DFT results

α-CaF2, (110) plane strained biaxially by +3% by N12 → V/N 13.6 Å^3/atom [measured: unstrained CaF2 (Fm-3m): volume = 13.59 Å³/atom (298 K, diffraction)]
LaCoSi2 (space group Cmcm) by GGA-PBEsol → V/N 17.4 Å^3/atom
SnZn3Se4 (space group R3m) by CAM-B3LYP → V/N 26.5 Å^3/atom
CdHg4Zn3Te8 (space group P3m1) by Stillinger-Weber (force field) → V/N 31.6 Å^3/atom
Ga5P2As2Sb (space group R3m), under an applied pressure of 3 GPa by HSE06 → V/N 22.2 Å^3/atom
cubic perovskite CsMgCl3 by SevenNet-0 (machine-learned potential) → V/N 27.2 Å^3/atom
BaCa3P4As4 (space group Cm) by GGA-PBEsol → V/N 22.4 Å^3/atom
CsSrH2F (space group P4/mmm), (001) plane strained biaxially by +2% by CHGNet 0.3.0 (machine-learned potential) → V/N 24.1 Å^3/atom
RbKSeS (space group P3m1) by GGA-PBEsol → V/N 33.2 Å^3/atom
CdIn2Te4 (space group I4/m) by r²SCAN → V/N 36.5 Å^3/atom [measured: CdIn2Te4 (I-4): volume = 34.10 Å³/atom (diffraction)]
Hf2PtNi (space group Amm2) by r2SCAN+rVV10 → V/N 17.3 Å^3/atom
HfPdAgSi2 (space group I-4m2) by r2SCAN-L → V/N 16.3 Å^3/atom
AlB2-type ZrB2 by N12 → V/N 10.1 Å^3/atom [measured: volume = 10.18 Å³/atom (diffraction)]
ScInAl2N4 (space group Cm) by HSE12s → V/N 10.0 Å^3/atom
GaNH2 (space group P3m1) by SevenNet-0+D3(BJ) (machine-learned potential) → V/N 10.3 Å^3/atom
Ba2SrAs2O8 (space group R-3m) by PET-MAD-S 1.6+D3(BJ) (machine-learned potential) → V/N 15.1 Å^3/atom
ICl3 (space group P-1) by PBEsol+D3 → V/N 26.2 Å^3/atom [measured: volume = 30.47 Å³/atom (diffraction)]
CsLi2Au3Br6 (space group C2/m) by r²SCAN → V/N 33.4 Å^3/atom
CsPbCO3F (space group P-6m2) by PBEsol+SOC → V/N 17.7 Å^3/atom [measured: volume = 18.35 Å³/atom (293 K, diffraction)]
MgAl2Se4 (space group P-42m) by LDA → V/N 24.0 Å^3/atom
Cs2KAl3Bi3H3 (space group R3) by TM → V/N 28.0 Å^3/atom
1T-TiS2, uniaxial strain ∥ [11-20]: -2% by LDA → V/N 17.1 Å^3/atom [measured: unstrained TiS2 (P-3m1): volume = 18.96 Å³/atom (diffraction)]
La2PdSi (space group Amm2) by HSE06 → V/N 26.5 Å^3/atom
SnGe3O8 (space group R-3) by PET-OMat-S (machine-learned potential) → V/N 9.6 Å^3/atom
hexagonal Laves phase Be2W by r2SCAN+D3(BJ)-ATM → V/N 10.3 Å^3/atom
VWRhPd (space group Pmmm) by GGA-PBEsol → V/N 14.0 Å^3/atom
Ba4SbTe2Br (space group I4/mmm) by r²SCAN → V/N 43.3 Å^3/atom
CoIr5 (space group P4/mmm) by r²SCAN → V/N 13.7 Å^3/atom
AuSn2 (space group C2/m) by PET-MAD-S 1.6 (machine-learned potential) → V/N 23.9 Å^3/atom [measured: AuSn2 (Pbca): volume = 23.88 Å³/atom (diffraction)]
TiNbAl2 (space group P4/mmm) by r2SCAN+rVV10 → V/N 16.2 Å^3/atom
dolomite-type SrMgC2O6, (0001) plane strained biaxially by -2% by r2SCAN+D3(BJ) → V/N 11.2 Å^3/atom
Hg5Sn3Se8 (space group R-3m) by GGA-PBEsol → V/N 23.8 Å^3/atom